DFT results

monoclinic Au7Cu3 (space group No. 5), +3% equibiaxial strain in (100), other strain components zero / WC / theoretical band gap: 0.00 eV
orthorhombic Cs2S3 (space group No. 36), +1.8% [010]/[001] shear strain / r2SCAN+rVV10 / theoretical band gap: 1.65 eV
monoclinic PtS4Ti (space group No. 10), at 1.5 GPa / PBE+D3(BJ) (remark: doubtful: the gap is so narrow that the bands may be crossed or inverted) / theoretical band gap: 0.02 eV
monoclinic As4Ga3In3P2 (space group No. 8) / PBEsol / theoretical band gap: 0.00 eV
rhombohedral AuCl6LiMo (space group No. 146) / rev-vdW-DF2 / theoretical band gap: 0.00 eV
monoclinic Ge3IrNi3Si (space group No. 6) / PBEsol / theoretical band gap: 0.00 eV
orthorhombic CrO6W (space group No. 35) / PBE / theoretical band gap: 0.88 eV
hexagonal InTe (space group No. 194), lattice fixed to that of InSe / r2SCAN+D3(BJ) / theoretical band gap: 0.24 eV [measured: unstrained InTe (tetragonal TlSe-type, I4/mcm): band gap 0.4 eV (77 K, scanning tunnelling spectroscopy)]
rhombohedral BiGaO3 (space group No. 161), -2.25% (0001) biaxial strain / HSE06@PBE / theoretical band gap: 4.31 eV
orthorhombic Ga4NbSb4Sc2V (space group No. 21) / rSCAN / theoretical band gap: 0.00 eV
monoclinic CO2 (space group No. 15) / GLLB-SC / theoretical band gap: 10.81 eV
rhombohedral Cl4CsLa (space group No. 166), at 1.5 GPa / HSE06 / theoretical band gap: 6.06 eV